Formula; Symmetry; Case; Method; Remark; Result; observed
orthorhombic PtSi; Pnma; -; SevenNet-0 (machine-learned potential); -; volume 15.4 Å³/atom; volume 14.79 Å³/atom (diffraction)
Ba2ZrRuO6; P4/mmm; -; DFT-PBEsol; not the ground state; volume 13.7 Å³/atom; -
yttrium orthoscandate; P3m1; -; DFT (LDA); -; calculated smallest direct gap 3.927 eV; -
VW2Ge3Si3; Cm; -3% biaxial strain in the (001) plane; DFT-PBEsol; -; "lattice constant a 12.17 Å; lattice constant b 3.137 Å; lattice constant c 7.940 Å; density 10.05 g/cm³; mean distance to the nearest neighbour 2.528 Å; shortest distance from Ge to its first shell of neighbours 2.553 Å"; -